Computed values

At the EAM (force field) level, Co2FeAl (Cmcm, orthorhombic) shows a V/N of 12.2 Å^3/atom. According to PBE+U, Rb6FeO4 (P63mc, hexagonal) has a V/N of 26.0 Å^3/atom. According to PET-OMat-S (machine-learned potential), Zn3TlPAs2 (P-6m2) (-0.5% biaxial strain in the (0001) plane) has a V/N of 22.2 Å^3/atom. According to MACE-MPA-0 (machine-learned potential), Nb4C3 (R-3m, rhombohedral) (-1% uniaxial strain parallel to [11-20]) (remark: doubtful: the cells may differ in a second way, such as a distortion that only some of them made, so their differences needn't come from the stated change) has a V/N of 12.6 Å^3/atom. According to MACE-MPA-0 (machine-learned potential), La2CoTiO6 (P4/mmm, tetragonal) has a V/N of 12.3 Å^3/atom. According to rev-vdW-DF2, NiAl4 (C2/m, monoclinic) (under 10 GPa pressure) has a V/N of 13.5 Å^3/atom. When CoSe (P63/mmc) at ambient pressure is measured, the volume is 15.12 Å³/atom (diffraction). According to LDA, CoSe (P63/mmc) (at 2 GPa) has a V/N of 13.6 Å^3/atom. According to LDA, CuAl3 (Pm-3m, cubic) has a V/N of 14.4 Å^3/atom.